First-principles data

When La2FeAlO6 (Cmmm, no. 65) is calculated with r2SCAN+U, the volume is 11 Å³/atom.

When TlCuO (I-4m2, no. 119) is calculated with r2SCAN+rVV10, the volume is 18 Å³/atom.

We ran r²SCAN on KGaGe (P-6m2, no. 187) and found that its volume is 28 Å³/atom.

When Ba2FeP2 (Ibam, no. 72) is calculated with r2SCAN+rVV10, the volume is 27 Å³/atom.

We ran r²SCAN on K7LiSi8 (Pa-3, no. 205) and found that its volume is 31 Å³/atom.

When V9Ir3Si4 (I-42m, no. 121) is calculated with r²SCAN, the volume is 13 Å³/atom.

When EuGdN2 (P4/nmm, no. 129) is calculated with r²SCAN, the volume is 16 Å³/atom.

When CrCO3 (C2/c, no. 15) is calculated with r2SCAN+U, the volume is 10 Å³/atom.

We ran r2SCAN+U on Li3FeF6 (C2/m, no. 12) and found that its volume is 10 Å³/atom.

We ran r²SCAN on Mn2Be (I4/mcm, no. 140) (non-spin-polarized) and found that its volume is 9 Å³/atom.

Measurements on Ca2SiB2O7 (P-421m) find a volume of 10.19 Å³/atom (diffraction). When Ca2SiB2O7 (P21, no. 4) is calculated with r²SCAN, the volume is 10 Å³/atom.

When Sb3S4I (P21/m, no. 11) (non-spin-polarized) is calculated with r2SCAN+rVV10, the volume is 27 Å³/atom.

When K4MnPd3F12 (P-1, no. 2) is calculated with HSE, the volume is 15 Å³/atom.

We ran r²SCAN on Fe4Ni (R-3m) and found that its volume is 12 Å³/atom.

When NaLuSi2O6 (C2/c) is calculated with r²SCAN, the volume is 12 Å³/atom.

In the lab, Ga2Se3 (Cc) shows a volume of 24.56 Å³/atom (diffraction). We ran r2SCAN+rVV10 on β-Ga2Se3 (Cc, no. 9) and found that its volume is 25 Å³/atom.

When EuIrSnGe (Cmc21, no. 36) is calculated with r²SCAN, the volume is 22 Å³/atom.

We ran r²SCAN on Nb2I2Br5Cl (P1, no. 1) and found that its volume is 33 Å³/atom.

We ran GGA-PBE on Mn2Ge (P-3m1, no. 164) and found that its volume is 12 Å³/atom.

When TiMn2As (Cmcm, no. 63) is calculated with r²SCAN, the volume is 14 Å³/atom.

We ran r²SCAN on RbBa2Ta3O10 (I4mm, no. 107) and found that its volume is 16 Å³/atom.

When PbFCl-type CaBrF is calculated with GGA-PBE, the volume is 23 Å³/atom.

When K2NbCl4F2 (C2/m) is calculated with r2SCAN+rVV10, the volume is 23 Å³/atom.

When Th2PuAl2 (P4/mbm, no. 127) is calculated with GGA-PBE, the volume is 27 Å³/atom.

When SrCa2Cl6 (C2/c, no. 15) is calculated with r2SCAN+rVV10, the volume is 26 Å³/atom.

Experimentally, Na3ScBr6 (P-31c) has a volume of 29.78 Å³/atom (diffraction). When Na3ScBr6 (Fm-3m, no. 225) is calculated with r2SCAN+rVV10, the volume is 31 Å³/atom.

Measurements on Cr2UO6 (P-31m) find a volume of 11.07 Å³/atom (diffraction). When Cr2UO6 (Fddd) is calculated with r2SCAN+rVV10, the volume is 11 Å³/atom.

We ran r²SCAN on NaScP2S6 (Fdd2, no. 43) and found that its volume is 25 Å³/atom.

When CaThF5 (P212121, no. 19) is calculated with r²SCAN, the volume is 15 Å³/atom.

We ran r2SCAN+U on Cs3Co2O5 (P212121, no. 19) and found that its volume is 20 Å³/atom.

We ran r2SCAN+U on Fe2HF7 (I41md, no. 109) and found that its volume is 14 Å³/atom.

When Li2CoMn3O8 (R-3m, no. 166) is calculated with r2SCAN+U, the volume is 10 Å³/atom.